Simulation summary

When Al4P2BiSb (Pmm2) is calculated with HSE06@PBE (remark: doubtful: the step to a band edge, which was taken from another method's bands, may not hold here), the theoretical smallest direct gap is 0.867 eV. We ran GW (G0W0 from PBE) on ScGaN2 (R-3m) and found that its theoretical smallest direct gap is 3.708 eV. We ran DFT (r2SCAN) on WZ gallium arsenide and found that its theoretical smallest direct gap is 0.675 eV. When GaAs (F-43m) is measured, the band gap is 1.42 eV (298 K, direct). We ran PBE0@PBE on W3MoS6Te2 (Pm) (+1.5% biaxial strain in the (001) plane) and found that its theoretical smallest direct gap is 2.504 eV. When YF3 (yttrium fluoride) (Pm-3m) is calculated with PW91, the theoretical smallest direct gap is 7.793 eV. When YSc2GaN4 (I4/mmm) (at the lattice parameters of YSc2InN4) is calculated with DFT (PBEsol), the theoretical smallest direct gap is 0.527 eV. We ran HSE06@PBE on AlGa3N4 (P3m1) (-0.75% uniaxial strain along [11-20]) and found that its theoretical smallest direct gap is 3.639 eV. When AlGa3N4 (alloy, P63mc) is measured, the band gap is 3.95 eV (film, 106 nm, 300 K, spectroscopic ellipsometry). When GaLuO3 (Imm2) is calculated with hybrid DFT (HSE06), the theoretical smallest direct gap is 4.635 eV. We ran GW (G0W0 from LDA) on cubic perovskite strontium titanate (+2% isotropic strain within the (001) plane) and found that its theoretical smallest direct gap is 3.704 eV. When unstrained SrTiO3 (cubic perovskite, Pm-3m) is measured, the smallest direct gap is 3.75 eV (Γ-Γ). When an isolated sheet of Hf3S4Se2 is calculated with hybrid DFT (HSE06), the theoretical smallest direct gap is 1.752 eV. When GeSi5N8 (Pm) (-1.6% uniaxial deformation along [100]) is calculated with HSE06@PBE, the theoretical smallest direct gap is 5.619 eV. We ran DFT (r2SCAN) on LiCuS (P63/mmc) (+3% biaxial strain in the (0001) plane) and found that its theoretical smallest direct gap is 1.128 eV.